Calculated properties

GFN1-xTB (tight binding) gives monoclinic ordered Ge₀.₁₂₅Si₀.₈₇₅ (Pm, No. 6) (under uniaxial strain of +2.4% in the [001] direction, other dimensions fixed) a min. optical phonon freq. at Γ (imag. as negative) of 76.99 cm^-1.
GGA-PBE gives In3GaP4 (P-43m) (+1.2% biaxial strain in the (111) plane) a mean atomic volume of 25.4 Å³/atom.
HSE06@PBE predicts that orthorhombic lead aluminum hafnium oxide (PbAl₂HfO₆) (Imm2, No. 44) ((010) in-plane biaxial strain of -2%) has a calculated bandgap of 4.50 eV.
AM05 gives Ga6AlP3As4 (R3m) (+1.5% uniaxial strain along [11-20]) a hole effective mass mh* harmonically averaged over directions of 0.168 m₀.
GGA-PBEsol predicts that rhombohedral AlCuAsCl (R3m, No. 160) ((0001) in-plane biaxial strain of +2.4%) has a hole effective mass mh* harmonically averaged over directions of 0.366 m₀, a strain energy Es of 8.586 meV atom⁻¹ and a direction-averaged in-plane stress σip (positive for tension) of 2.714 GPa.
PET-OMat-S (machine-learned potential) predicts that tetragonal titanium nickelide (TiNi) (P4/mmm, No. 123) has a ΔEf of -0.36 eV per atom. As measured, TiNi (phase not stated) has a formation enthalpy of -66.53 kJ/mol, or -0.3448 eV/atom (298 K).
MACE-MPA-0+D3(BJ) (machine-learned potential) gives KBiS2 (R-3m) a mean atomic volume of 26.6 Å³/atom. As measured, it has a volume of 27.18 Å³/atom (293 K, diffraction).
MACE-MPA-0 (machine-learned potential) gives PbP (P4/mmm) a ΔEf of 0.64 eV per atom.
HSE06 hybrid DFT gives a 2D form of ordered Sn₀.₅Ge₀.₅S₀.₅Se₀.₅ (remark: doubtful) an electron affinity χ of 3.46 eV.
MACE-MPA-0+D3(BJ) (machine-learned potential) gives orthorhombic ordered Sn₀.₅Si₀.₅O₂ (Imm2, No. 44) (remark: without LO-TO splitting) a top zone-centre optical mode of 1034 cm^-1.
GFN1-xTB (tight binding) predicts that SnSi3Ge4 (Amm2) (-3% biaxial strain in the (010) plane, other dimensions held) has a strain energy Es of 24.60 meV atom⁻¹ and a direction-averaged in-plane stress σip (positive for tension) of -5.812 GPa.
WC gives a 2D form of moly disulfide (MoS₂) a valence band maximum below the vacuum level of 5.95 eV.